First-principles data

compound & symmetry & case & measured & theory & remark & result \\
\hline
Cs2Sn2STe2 & C2/m & - & - & HSE06 & - & cell volume per atom 43 A^3/atom \\
Nb2TaAu2 & I4/mmm, #139 & lattice parameters set to Nb2VAu2 values & - & PBEsol & - & compression modulus 252 GPa \\
Ga3AlN4 & P3m1, #156 & under uniaxial strain of +1.6% in the [0001] direction & - & GFN1-xTB (tight binding) & - & E(ε) − E(0) 1.779 meV per atom; axial stress under uniaxial loading (tensile positive) 2.737 GPa \\
Y2Mn3RuSi4 & P-4m2, #115 & - & - & r2SCAN & - & cell volume per atom 16 A^3/atom \\
GaBSb2 & R3m, #160 & - & - & r2SCAN & - & compression modulus 70 GPa \\
AgSnGe2Te4 & P2/m, #10 & - & - & HSE06 & - & calculated band gap 0.0 eV \\
InGa3PSb3 & Amm2, #38 & ε_biax = -1.5% in the (100) plane & - & r2SCAN & - & cell volume per atom 27 A^3/atom \\
Zn2GePbP4 & I-4, #82 & - & - & SevenNet-0 (machine-learned potential) & - & lowest zone-center optical phonon frequency (negative if imaginary) 59.62 cm⁻¹ \\
Pt3Se & Cmcm, #63 & - & - & rMGGAC & - & density of states within about 0.2 eV of the Fermi energy 0.599 states/eV per atom \\
double perovskite Ba2UZnO6 & - & ε_biax = +3% in the (001) plane & - & SevenNet-0 (machine-learned potential) & - & cell volume per atom 16 A^3/atom \\
carbon dioxide & Cmce, #64 & under an applied pressure of 0.5 GPa & - & PBE0 & - & calculated lowest direct band-gap energy E_dir 9.939 eV \\
Nb2NiAl3 & R-3m, #166 & - & - & MACE-MPA-0 (machine-learned potential) & - & isotropic shear modulus μ (Hill approximation) 100.1 GPa; E_VRH 249.0 GPa; stiffness matrix element C11 304.4 GPa; stiffness matrix element C12 91.15 GPa; stiffness matrix element C13 95.62 GPa; stiffness matrix element C33 287.3 GPa \\
La2Ir3PdSi4 & P-4m2 & - & - & PBEsol & without LO-TO splitting & highest Γ-point phonon frequency 362 cm⁻¹ \\
orthorhombic MnCoSi & Pnma & -2% uniaxial strain along [010] & unstrained MnCoSi (Pnma): volume 12.34 Å³/atom (diffraction) & MACE-MPA-0 (machine-learned potential) & - & cell volume per atom 12 A^3/atom \\
rock-salt scandium phosphide & - & - & - & TPSS & doubtful: it includes the strain energy of another functional's geometry & relative energy E_rel vs. the NiAs-type polymorph -116.4 meV per atom \\
FePt2Ag & P4/mmm, #123 & - & - & PBEsol & - & cell volume per atom 15 A^3/atom \\
K2CdGeTe4 & I-42m, #121 & - & - & SCAN & doubtful: it includes the strain energy of another functional's geometry & formation energy from the elements -0.7 eV atom⁻¹ \\
CdHgZn2Se4 & Pm, #6 & - & - & Stillinger-Weber (force field) & - & cell volume per atom 25 A^3/atom \\
aluminum telluride & R-3c, #167 & - & Al2Te3 (wurtzite, P63mc): optical gap 2.2 eV (300 K) & PBEsol & doubtful: the gap is so narrow that the bands may be crossed or inverted & calculated lowest direct band-gap energy E_dir 0.280 eV \\
Mo4PtNi & Pm, #6 & lattice parameters set to Ru4PtNi values & - & HSEsol & - & density of states within about 0.4 eV of the Fermi energy 0.591 states/eV per atom \\
Co3Ge & Cmcm, #63 & ferromagnetically ordered & - & PBEsol & doubtful & density of states within about 0.2 eV of the Fermi energy 0.646 states/eV per atom \\
D019 Ni3In & - & under an applied pressure of 8 GPa & - & LDA & - & density of states within about 0.2 eV of the Fermi energy 1.269 states/eV per atom; spin polarization around the Fermi energy -18.47 %; largest on-site spin moment 0.104 Bohr magnetons \\
NbTiN & P4/nmm, #129 & - & - & BEEF-vdW & - & stiffness matrix element C33 243.6 GPa; stiffness matrix element C44 60.59 GPa; ν (Hill average) 0.308; polycrystalline longitudinal sound velocity 6.888 km/s; transverse sound velocity v_t of the polycrystalline aggregate 3.628 km/s; Debye temperature derived from elastic moduli 511.8 K \\
MoGa & Pnma, #62 & - & - & vdW-DF-C09 & - & density of states within about 0.2 eV of the Fermi energy 1.022 states/eV per atom \\